{"formula": "1T-palladium diselenide", "case": "+2% uniaxial deformation along [1-100]", "xc": "hybrid DFT (HSE06)", "average DOS within approximately ±0.2 eV of the Fermi level [states/eV per atom]": 0.294, "average band velocity magnitude at EF [10⁵ m/s]": 5.178, "elastic strain energy [meV per atom]": 2.350, "applied uniaxial stress (σ > 0 for tension) [GPa]": 1.873}
{"formula": "SnGeO4", "sg": "Cmmm, no. 65", "case": "under biaxial strain of +2.4% in the (100) plane, other dimensions fixed", "xc": "vdW-DF-C09", "calculated band gap Eg [eV]": 0.24}
{"formula": "BaRh3Zn2", "sg": "P6/mmm, no. 191", "case": "-2.4% (0001) biaxial strain", "xc": "DFT (r2SCAN)", "perpendicular strain ε⊥ along the (0001) normal [%]": 1.857}
{"formula": "V2Mn3Al", "sg": "P4/mmm", "xc": "DFT-PBEsol", "net spin moment [μB/atom]": 0.28}
{"formula": "ZrMg2Ga", "sg": "I4/mmm, no. 139", "xc": "hybrid DFT (HSE06)", "elastic constant C44 [GPa]": 27.34}
{"formula": "C14H24Sn2", "sg": "C2/m, no. 12", "xc": "DFT (LDA)", "remark": "doubtful", "me* [m0]": 1.84}
{"formula": "Ti2FePt9", "sg": "P4/mmm, no. 123", "xc": "optB88-vdW", "remark": "not the ground state", "calculated band gap Eg [eV]": 0.00}
{"formula": "LaCoAl6", "sg": "P4/mmm, no. 123", "xc": "hybrid DFT (HSE06)", "ΔHf [eV per atom]": -0.36}
{"formula": "RbMg3CdP3", "sg": "Pmm2", "case": "on the lattice of CsMg3CdP3", "xc": "DFT (r2SCAN)", "elastic Debye temperature θD [K]": 235.8}
{"formula": "HfCrAl6", "sg": "P4/mmm, no. 123", "xc": "MACE-MPA-0 (machine-learned potential)", "remark": "without LO-TO splitting", "highest Γ-point phonon frequency [1/cm]": 329}
{"formula": "Y2Sc2O", "sg": "P4/mmm", "case": "at 8 GPa", "xc": "hybrid DFT (HSE06)", "average DOS within approximately ±0.2 eV of the Fermi level [states/eV per atom]": 0.579}
{"formula": "FeTiAs", "sg": "P-62m, no. 189", "xc": "DFT-PBEsol", "volume [Å3/atom]": 14.1}
{"formula": "C7H5NO5", "sg": "P-1, no. 2", "case": "under biaxial strain of +1.6% in the (100) plane, other dimensions fixed", "xc": "DD-r2SCANH", "calculated minimum direct band gap [eV]": 5.282}
{"formula": "In3AuAl2Sb6", "sg": "Pmm2, no. 25", "xc": "TASK", "average DOS within approximately ±0.4 eV of the Fermi level [states/eV per atom]": 0.318}
{"formula": "KTlInTiCl6", "sg": "R3, no. 146", "case": "-1% (11-20) biaxial strain", "xc": "DFT (r2SCAN)", "net spin moment [μB/atom]": 0.10}
{"formula": "YPtP", "sg": "P-6m2, no. 187", "xc": "DFT (r2SCAN)", "volume [Å3/atom]": 19.0}
{"formula": "Ir4Rh2NiAl7", "sg": "C2/m, no. 12", "xc": "DFT (r2SCAN)", "volume [Å3/atom]": 13.2}
{"formula": "K2SrPbGe2O7", "sg": "P3, no. 143", "xc": "LAK", "ΔHf [eV per atom]": -2.04}
{"formula": "LaCo", "sg": "P63/mmc, no. 194", "case": "-1% (0001) biaxial strain", "xc": "DFT (LDA)", "remark": "doubtful: the run may have ended in a false, metastable or unconverged electronic or spin state", "average DOS within approximately ±0.2 eV of the Fermi level [states/eV per atom]": 1.321, "average band velocity magnitude at EF [10⁵ m/s]": 2.114, "highest spin magnetic moment among all atomic sites [Bohr magnetons]": 0.000, "elastic strain energy [meV per atom]": 0.306, "average in-plane stress (tensile positive) [GPa]": -0.525}
{"formula": "Sr2Ti2P2OF2", "sg": "I4/mmm", "xc": "DFT-PBEsol", "B0 [GPa]": 88}
{"formula": "rambergite (manganese(II) sulfide)", "case": "spin spiral with a rotation angle of 90°", "xc": "hybrid DFT (HSE06)", "remark": "doubtful: the result may have an error that comes from the set-up or the analysis", "calculated band gap Eg [eV]": 2.22}
{"formula": "Zn8AlGa", "sg": "C2/m, no. 12", "case": "under biaxial strain of -1.5% in the (001) plane, other dimensions fixed", "xc": "HISS", "calculated band gap Eg [eV]": 0.00}
{"formula": "Ag2InAsS4", "sg": "Ama2, no. 40", "xc": "mBEEF", "remark": "doubtful: it includes the strain energy of another functional's geometry", "ΔHf [eV per atom]": -0.27}
{"formula": "Nb6Au7", "sg": "R-3m, no. 166", "xc": "PET-OMat-S (machine-learned potential)", "softest optical mode frequency at q = 0 (negative if unstable) [1/cm]": 11.69}
{"formula": "Ta2WN3", "sg": "P-6, no. 174", "xc": "DFT (r2SCAN)", "density ρ [g/cm^3]": 14.46, "⟨dNN⟩ [Å]": 2.072, "a [Å]": 5.182, "lattice constant c [Å]": 2.903, "average W-site bond length (6 nearest neighbors) [Å]": 2.154}
{"formula": "FeRu3Al12", "sg": "Amm2, no. 38", "case": "-0.75% (001) biaxial strain", "xc": "SevenNet-0 (machine-learned potential)", "elastic strain energy [meV per atom]": 0.663, "average in-plane stress (tensile positive) [GPa]": -0.816}
{"formula": "Fe2CoB2", "sg": "Immm, no. 71", "case": "at a pressure of 5 GPa", "xc": "N12", "average DOS within approximately ±0.2 eV of the Fermi level [states/eV per atom]": 0.799, "spin polarization around the Fermi energy [%]": -28.82, "highest spin magnetic moment among all atomic sites [Bohr magnetons]": 1.532}
{"formula": "Ru2NiAl3", "sg": "P4/mmm, no. 123", "case": "-1.6% uniaxial deformation along [001]", "xc": "LAK", "average DOS within approximately ±0.2 eV of the Fermi level [states/eV per atom]": 0.530}
{"formula": "NbW3S7Se", "sg": "P3m1, no. 156", "xc": "SCAN", "remark": "doubtful: it includes the strain energy of another functional's geometry", "ΔHf [eV per atom]": -0.87}
{"formula": "Y5Ge2O12", "sg": "C2/m, no. 12", "xc": "DFT (r2SCAN)", "ΔHf [eV per atom]": -3.21}
{"formula": "CaH2", "sg": "Fm-3m", "case": "+1% biaxial strain in the (001) plane", "xc": "DFT (LDA)", "volume [Å3/atom]": 12.6, "measured": "unstrained CaH2 (Pnma): volume = 11.98 Å³/atom (diffraction)"}
{"formula": "Ag2ZrCl6", "sg": "R-3, no. 148", "xc": "rev-vdW-DF2", "calculated band gap Eg [eV]": 2.54}